DFT results

## calcium magnesium silicide in Pnma, (101) slab, CaSi termination above Ca, from the bulk band edges
r²SCAN results
conduction band minimum below the vacuum level: 2.7 eV

## SrZnCr₂O₈ in R3̄, (112̄12) slab, 2 O (out of SrZnCr₂O₈) termination above SrZnCr₂O₆ (out of SrZnCr₂O₈) and SrZnCr₂O₈
r²SCAN results
computed surface gap: 2.53 eV

## C9H6DyN3O7 in P-1
r²SCAN+rVV10 results
heat of formation: -0.8 eV per atom

## rhombohedral lanthanum aluminum oxide in R3̄c, diffusion of interstitial platinum, neutral
HSE06 results
migration barrier for 3D percolation: 1.15 eV

## Sr₂Sn in Pnma, missing strontium atom, direct coordinates 0.02 0.25 0.18, Wyckoff symbol 4c
r²SCAN with HSE06 band edges results
acceptor level (0/−1) above E_v: 0.01 eV
acceptor level (0/−1) below E_c: 0.58 eV
double acceptor level (−1/−2) above E_v: 0.04 eV
double acceptor level (−1/−2) below E_c: 0.55 eV

## barium tritelluride in P4̄2₁m, oxygen dopant on a tellurium site, Wyckoff site 4e at 0.2, 0.7, 0.5, growth conditions giving the lowest defect formation energy
r²SCAN+rVV10 with HSE06 band edges results
remark: further charges may be stable
energy of defect formation with the Fermi level at the gap centre: 1.45 eV

## Mn₄B₂S₆O₂₅ in P3̄, (101̄1) slab, O (out of MnO₃) termination above a half-occupied layer of O, S, MnO₂ (out of MnO₃) and O
r²SCAN+U results
height of occupied surface states above the valence-band maximum (VBM): 0.78 eV
isotropic surface stress f (tensile positive): 0.4 N/m

## EuMgH4 in Cmc21, neutral H vacancy, site 4a at 0 0.07 0.6, H-rich
r²SCAN results
formation energy before relaxation: 1.17 eV
net magnetic moment change Δμ: -1 μ_B

## ScNbCo₂Bi₂ in Pmn2₁, (100) slab, ScNbCo₂Bi₂ termination above ScNbCo₂Bi₂, from the bulk band edges
r²SCAN results
ionisation energy: 4.1 eV

## manganese orthoborate in Pnnm, (010) slab, O termination above B, 2 O and 3 Mn, from the bulk band edges
r²SCAN+U results
conduction band minimum below the vacuum level: 3.2 eV

## magnesium germanium nitride in I4̄2d
r²SCAN with HSE06 band edges results
p-type Fermi-level pinning energy relative to the valence band maximum: 1.17 eV
n-type doping limit (E_CBM − E_F): 0.50 eV

## LaCuOS in P4/nmm, O vacancy
r²SCAN with HSE06 band edges results
remark: further charges may be stable
zero-phonon line energy E_ZPL for capture of an electron by the defect with charge +2: 1.58 eV
E_rel (e⁻ capture at q = +2): 0.61 eV
⟨ħω⟩ (e⁻ capture, initial q = +2): 34 meV
lower bound on the HR factor for electron capture at charge +2: 17.8
classical barrier height E_b for radiationless electron capture at defect charge +2: 0.38 eV
PL peak position for radiative electron capture by the +2 charge state: 0.97 eV

## AgGaSiSe4 in I-4, Ga vacancy
r²SCAN+rVV10 with HSE06 band edges results
remark: further charges may be stable
zero-phonon line energy E_ZPL for capture of an electron by the defect with charge -2: 1.07 eV
E_rel (e⁻ capture at q = -2): 0.54 eV
⟨ħω⟩ (e⁻ capture, initial q = -2): 29 meV
classical barrier height E_b for radiationless electron capture at defect charge -2: 0.13 eV
PL peak position for radiative electron capture by the -2 charge state: 0.53 eV
emission linewidth at room temperature for electron capture by the -2 charge state: 0.41 eV

## LaCo₅ in Imma, (011) slab, a half-occupied layer of Co termination above La
r²SCAN results
specific surface energy: 1.6 J m⁻²

## MgCdSn₂As₄ in I4̄, missing arsenic atom, in the growth regime where the defect forms most readily
r²SCAN+rVV10 with HSE06 band edges results
remark: further charges may be stable
formation energy at the VBM for charge state 0: 1.72 eV
formation energy at the VBM for charge state -1: 2.30 eV

## CaAlO(BO₃) in Ccc2
r²SCAN results
average volume per atom: 13 Å3/atom
lab value: volume 12.89 Å³/atom (diffraction)